| Compound | Space group | System | Method | Result | experiment |
|---|---|---|---|---|---|
| Ga4P3As | Amm2 | - | HSE06 | calculated band gap 2.00 eV | GaP0.75As0.25 (alloy, F-43m): band gap 2.12 eV (300 K, indirect, single-crystal epitaxial film, optical measurement) |
| Cl6 Cs2 Pb1 Sn1 | P4/mmm, No. 123 | applied [110]–[001] shear of +0.75% | PBE | mean electron mass 0.25 m_e | - |
| S1 Se1 W1 | P-6m2, No. 187 | under biaxial strain of +1.5% in the (0001) plane | PBE0@PBE | calculated band gap 1.60 eV | S1 Se1 W1 (P3m1): optical gap 1.84 eV (film, 1 layer, photoluminescence band centre) |
| Al1 Fe2 Mn1 | R-3m, No. 166 | - | SevenNet-l3i5+D3(BJ) (machine-learned potential) | volume 11.1 Å³/atom | - |